Calculated properties

* CoPt3Ni2 in P2/m: PBEsol density 16.38 g cm⁻³, average nearest-neighbor distance 2.601 Å, lattice constant a 7.693 Å, b-axis length 2.671 Å, unit-cell parameter c 8.011 Å, conventional unit-cell parameter β 110.3 deg
* spinel MgSc2Se4 in Fd-3m: PBE density 4.040 g cm⁻³, average nearest-neighbor distance 2.622 Å, lattice constant a 11.22 Å, avg. NN distance at the Sc site (6 neighbors) 2.721 Å [experiment: a = 11.128 Å (powder X-ray diffraction)]
* Ti₄C₃N in Pm3̄m, No. 221, -0.8% biaxial strain in the (001) plane: PBEsol density 5.213 g cm⁻³, average nearest-neighbor distance 2.118 Å, shortest N–X distance (X in the first shell) 2.118 Å, distance from nitrogen to the furthest atom in its first coordination sphere 2.143 Å, lattice strain perpendicular to the (001) planes 0.359 %
* CuAl₃ in P6₃/mmc, No. 194: PBE density 3.744 g cm⁻³, average nearest-neighbor distance 2.526 Å, lattice constant a 4.354 Å, unit-cell parameter c 7.806 Å, avg. NN distance at the Cu site (11 neighbors) 2.707 Å
* MgZn₅S₆ in P3m1, No. 156: PBE density 3.646 g cm⁻³, average nearest-neighbor distance 2.363 Å, lattice constant a 3.876 Å, unit-cell parameter c 19.03 Å, avg. NN distance at the Mg site (4 neighbors) 2.424 Å
* γ-nickel, at 4.5 GPa: PBEsol density 9.579 g cm⁻³, average nearest-neighbor distance 2.432 Å, minimum pair distance r_min around Ni sites 2.432 Å [experiment: Ni (fcc, Fm-3m) at ambient pressure: density 8.9 g/cm³ (298 K)]
* AgCuSnBi in Pmm2, No. 25: PBE density 8.971 g cm⁻³, average nearest-neighbor distance 2.719 Å, lattice constant a 4.304 Å, b-axis length 5.475 Å, unit-cell parameter c 7.842 Å, avg. NN distance at the Ag site (8 neighbors) 2.931 Å
* Ti₅SiN₈ in F4̄3m, No. 216, +1% biaxial strain in the (001) plane: r2SCAN density 4.278 g cm⁻³, average nearest-neighbor distance 1.912 Å, shortest Ti–X distance (X in the first shell) 1.931 Å, distance from titanium to the furthest atom in its first coordination sphere 2.113 Å, lattice strain perpendicular to the (001) planes -0.913 %